formula & symmetry & case & method & remark & result & observed \\
\hline
Os$_2$Hf & No. 194 & (10$\bar{1}$0) surface, film thickness 9.0 Å & PET-OMat-S (machine-learned potential) & - & surface energy 2.59 J/m² & - \\
Sc$_5$YN$_6$ & No. 164 & neutral scandium monovacancy (V$_{Sc}$) (site 3 of 3), supercell size: 36 atoms, reference: pure elements & PET-OMAD-S (machine-learned potential) & - & formation energy 9.73 eV & - \\
clausthalite (PbSe) & - & (001) surface, film thickness 18.5 Å & WC & - & ionization energy 4.44 eV & - \\
CdPbSSe & R3m & (11-20) surface, 8.2 Å film & GGA-PBEsol & - & electron affinity 3.68 eV & - \\
TiSSe & No. 186 & isolated sheet, 3L & LDA & doubtful & ionization energy 6.32 eV & - \\
Mo$_4$Se$_4$TeS$_3$ & - & isolated sheet & HSE & doubtful & ionization energy 5.69 eV & - \\
W$_3$S$_3$TeSe$_2$ & No. 8 & - & PET-OMAD-S+D3(BJ) (machine-learned potential) & - & lowest optical phonon at the zone centre (negative if imaginary) 129.5 cm⁻¹ & - \\
Al4AsPSb2 & Pm & - & PET-OMAD-S+D3(BJ) (machine-learned potential) & - & formation energy -0.21 eV per atom & - \\
Mo$_2$NbTaO$_{11}$ & No. 160 & - & LDA & - & electron effective mass 0.65 electron masses & - \\
InB$_2$P$_2$As & No. 119 & neutral phosphorus monovacancy (V$_{P}$), 30-site supercell & GGA-PBEsol & - & density of states within about 0.4 eV of the Fermi level 0.185 states/eV per atom & - \\
Sn$_2$S$_3$Se & No. 6 & - & PBE+D3(BJ) & - & lattice constant a 5.868 Å; lattice constant b 3.712 Å; lattice constant c 6.421 Å; density 4.898 g/cm³; mean distance to the nearest neighbour 2.607 Å; β of the conventional cell 90.03 ° & - \\
RuO$_2$ & No. 136 & (001) surface, film thickness 4.6 Å & r²SCAN & - & density of states within about 0.2 eV of the Fermi level 0.549 states/eV per atom & - \\
hexagonal close-packed Ir & - & substitutional platinum (Pt$_{Ir}$), 1/36 substitution & r²SCAN & doubtful: it includes the strain energy of another functional's geometry & substitution energy 0.35 eV & - \\
Ga$_3$AlSb$_4$ & No. 215 & - & PET-OMAD-S+D3(BJ) (machine-learned potential) & - & volume 27.7 Å³ per atom & - \\
CoNiH2 & P4/mmm & - & r²SCAN & - & density of states within about 0.4 eV of the Fermi level 0.556 states/eV per atom; spin polarisation near the Fermi level -58.43 %; largest spin moment on one atom 1.451 μB & - \\
Mo$_3$WS$_4$Se$_4$ & No. 156 & - & HSE & - & theoretical widest gap near the Fermi level 1.058 eV; theoretical gap between filled and empty levels 1.058 eV & - \\
Al$_2$GaAs$_3$ & No. 156 & - & GGA-PBEsol & - & formation energy -0.39 eV per atom & - \\
CoNi3 & Cmmm & - & r²SCAN & - & density of states within about 0.4 eV of the Fermi level 1.014 states/eV per atom; spin polarisation near the Fermi level -73.34 %; largest spin moment on one atom 1.928 μB & CoNi3 (alloy, Fm-3m): ordered moment 1.9 μB (for Co, neutron diffuse scattering) \\
MnP-type NiSi & Pnma & - & LDA & - & density of states within about 0.2 eV of the Fermi level 0.284 states/eV per atom & - \\
delta-Al$_3$Pd$_2$ & No. 164 & (0001) surface, film thickness 20.9 Å & EAM (force field) & - & surface energy 0.88 J/m² & - \\
Nb$_3$HfN$_4$ & No. 44 & (100) surface, film thickness 4.5 Å & GGA-PBE & - & density of states within about 0.2 eV of the Fermi level 0.683 states/eV per atom & - \\
PdSb$_2$ & No. 205 & - & LDA & - & density of states within about 0.4 eV of the Fermi level 0.340 states/eV per atom & - \\
BiSnSbTe$_4$ & - & isolated sheet & HSE & doubtful & electron affinity 4.31 eV & - \\
M'-type TaYO$_4$ & - & (010) surface, film thickness 10.8 Å & GGA-PBEsol & - & mean distance to the nearest neighbour 1.958 Å; distance between the film's outermost nuclei 9.979 Å; shortest distance between two atoms 1.844 Å & - \\
TaTiSi4 & F222 & (110) surface, 4.1 Å film & GGA-PBEsol & - & work function 4.18 eV & - \\
Ge$_3$Si & No. 186 & neutral silicon monovacancy (V$_{Si}$), supercell of 32 atoms, under germanium-rich conditions & MACE-MPA-0 (machine-learned potential) & - & formation energy 1.93 eV & - \\
Al$_4$Cu$_3$ & No. 12 & - & EAM (force field) & doubtful: it relaxed to a cell whose proportions differ from the given one's by over 8% & volume 13.3 Å³ per atom & - \\
MgCo3O4 & C2/m & - & PET-OMat-S (machine-learned potential) & not the ground state & shear modulus (Hill average) 82.39 GPa; Young's modulus (Hill average) 209.5 GPa & - \\
Cd5S3SeTe & R3m & (11-20) surface, 6.4 Å film & r²SCAN & - & ionization energy 5.86 eV & - \\
hexagonal ZnS & - & (10$\bar{1}$0) surface, film thickness 9.8 Å & GLLB-SC & - & theoretical band gap 4.06 eV & bulk ZnS (2H, P63mc): band gap 3.91 eV (2 K, gap at Gamma) \\
1T-HfS2 & P-3m1 & sheet, 2 layers & HSE & - & theoretical smallest direct gap 2.932 eV & - \\
ScHf5 & P-62m & (10-10) surface, 4.8 Å film & r²SCAN & doubtful: it includes the strain energy of another functional's geometry & surface energy 2.07 J/m² & - \\